Simulation summary

Formula  Space group  Case  Functional  Remark  Average volume per atom [A^3/atom]  expt.
UCdO4  Cmmm  +1.6% uniaxial strain along [001]  PET-MAD-S 1.6 (machine-learned potential)  -  14.3  unstrained UCdO4 (Cmmm): volume 14.09 Å³/atom (diffraction)
beta-PbO2  P42/mnm  +2% biaxial strain in the (001) plane  r²SCAN  -  14.5  unstrained PbO2 (P42/mnm): volume 13.87 Å³/atom (diffraction)
Ag4SiGeS6  Cm  at 4 GPa  r²SCAN  -  20.2  -
Te  Pm-3m  -  vdW-DF3-opt2  -  32.2  Te (P3121): volume 34.00 Å³/atom (diffraction)
In4NSb3  R3m  under an applied pressure of 4.5 GPa  PBEsol  -  27.2  -
intermetallic NaBaCdBi  F-43m  -  MACE-MPA-0 (machine-learned potential)  -  34.6  -
Sc4Pt2PdNi  R-3m  -  PET-OMat-S (machine-learned potential)  -  17.5  -
Ga2GeN  P63/mmc  at 12 GPa  BEEF-vdW  -  13.2  -
In2Ga3As2Bi3  Imm2  -  r²SCAN  -  30.5  -
barium cobalt gold nitride (Ba2CoAuN)  P4/mmm  -  r²SCAN  -  23.4  -
cesium thallium bismuth chloride (Cs2TlBiCl6)  Fm-3m  -  PBEsol  -  36.1  -
Zr2Pt2GaBi  I-42d  -1% biaxial strain in the (110) plane  r2SCAN+D3(BJ)-ATM  -  20.9  -
TiNi2Si6  P-3m1  -  r²SCAN  -  14.1  -
intermetallic Pt9AlSn2  P4/mmm  -  MACE-MPA-0 (machine-learned potential)  -  16.2  -
lead strontium telluride (Pb4SrTe5)  R-3m  biaxially strained by +0.8% in the (0001) plane  PBEsol  -  34.3  -
MnP-type WP  Pnma  [010] axis strained uniaxially by +0.75%  PET-OMAD-S (machine-learned potential)  -  14.4  unstrained WP (Pnma): volume 14.39 Å³/atom (diffraction)
cesium rubidium platinum hydride (CsRbPtH4)  I-4m2  [100] axis strained uniaxially by +2%  HSE06  -  23.3  -
indium bismuth sulfide (InBiS2)  C2/m  under an applied pressure of 3 GPa  PBEsol  -  24.0  -
niobium titanium molybdenum sulfide (NbTiMoS6)  P3m1  biaxially strained by -2% in the (0001) plane  rVV10  -  18.7  -
C7H5Br2NO2  P-1  at 3 GPa  r2SCAN+D3(BJ)  -  10.4  C7H5Br2NO2 (P-1) at ambient pressure: volume 12.35 Å³/atom (293 K, diffraction)
intermetallic Ru5Pt4Mn  P4/mmm  -  MACE-MPA-0 (machine-learned potential)  not the ground state  14.3  -
MnIr5  Cmmm  -  PET-OMat-S (machine-learned potential)  -  14.1  -
calcium manganese oxide (CaMn2O5)  Pmmn  -  PBEsol  -  10.3  -
BeCu4S5  R3m  -0.5% biaxial strain in the (11-20) plane  PBEsol  -  16.2  -
vanadium gallium carbide (V2GaC)  R-3m  -  PBEsol  -  11.8  -
lanthanum yttrium scandium oxide (LaY5Sc2O12)  P1  under an applied pressure of 3 GPa  r²SCAN  -  14.2  -
NbTaCs6Po8  P-43m  -  PBEsol  -  48.4  -
intermetallic PdCu4In3  P3m1  -  PBEsol  -  16.4  -
ZrGeO4  P4/nbm  +2% biaxial strain in the (001) plane  PET-OMAD-S (machine-learned potential)  -  10.5  unstrained ZrGeO4 (I41/a): volume 10.41 Å³/atom (diffraction)
AgGaTe2  P-4m2  -  r2SCAN0  -  30.3  AgGaTe2 (I-42d): volume 29.51 Å³/atom (diffraction)
rutile WO2  P4_2/mnm  -  WC  -  11.0  WO2 (P21/c): volume 11.09 Å³/atom (diffraction)
TiO2(B)  C2/m  -  GFN1-xTB (tight binding)  -  10.6  TiO2 (P42/mnm): volume 10.38 Å³/atom (diffraction)